| compound | symmetry | case | theory | remark | result | observed |
|---|---|---|---|---|---|---|
| In2Al3P2As3 | R3m | - | PBE | - | average electron effective mass 0.08 m_e | - |
| ordered Ga<sub>0.6</sub>Al<sub>0.4</sub>Sb | - | (11-20)-cut slab, ~9 Å thick ({110} of the parent cubic lattice), outermost Sb replaced by P | HSE06@PBE | - | calculated minimum direct band gap 1.019 eV | - |
| AlF<sub>3</sub> | Pm-3m, cubic | Zn<sub>Al</sub> defect, 25% Zn substitution | PBEsol | - | unit cell dimension a 3.697 Å; doped-site bond distance d<sub>avg</sub>, averaged over the 6 nearest neighbours 1.943 Å; change in average atomic volume 7.044 % | - |
| TiO2(B) | C2/m | (001) surface, 18.8 Å film | LDA | - | electron affinity (EA) 4.8 eV | TiO2 (rutile, P42/mnm): electron affinity = 4 eV |
| Pt<sub>3</sub>Hg | Pm-3m, cubic | Zn<sub>Hg</sub> defect, substituted fraction x = 1/8 | MACE-MPA-0 (machine-learned potential) | - | substitution energy E<sub>sub</sub> -1.5 eV | - |
| zinc-blende AlN | - | - | SCAN | doubtful: it includes the strain energy of another functional's geometry | ΔH<sub>f</sub> -1.7 eV/atom | AlN (P63mc): formation enthalpy = -318 kJ/mol (298 K, Kubaschewski thermochemical tables) |
| PtNiSi2 | - | (110) film, about 9 Å thick | PBE | - | electronic density of states near the Fermi level (within about 0.2 eV) 0.213 states/eV per atom | - |
| cubic perovskite CsSnBr<sub>3</sub> | - | - | r2SCAN | - | mass per unit volume 4.092 g/cm³; mean nearest-neighbor separation 3.163 Å; unit cell dimension a 5.842 Å; average distance from Br to its 2 nearest neighbors 2.921 Å | a = 5.802 Å (powder X-ray diffraction) |
| SiC(10-10) | P6<sub>3</sub>/mmc, hexagonal | 12.4-Å-thick slab | non-SCC DFTB (tight binding) | - | specific surface energy 1.4 J/m² | SiC (hexagonal, P63mc): mean surface energy = 3 J/m² |
| wurtzite InN | P63mc | - | HSEsol | - | calculated maximum bandgap in the neighbourhood of the Fermi energy 0.630 eV; calculated occupied-unoccupied gap 0.630 eV | band gap = 0.7 eV (approximate) |
| MgZn<sub>2</sub>S<sub>3</sub> | R3m, rhombohedral | V<sub>S</sub>[0] defect (next to 4 Zn), 24-atom simulation cell | PBE0@PBE | - | calculated maximum bandgap in the neighbourhood of the Fermi energy 3.066 eV; calculated occupied-unoccupied gap 3.066 eV | - |
| SnGeSb<sub>4</sub>Te<sub>8</sub> | Cm, monoclinic | two-dimensional (2D) nanosheet, 2-layer stack | PBE+D3(BJ) | doubtful | vacuum work function 5.0 eV | - |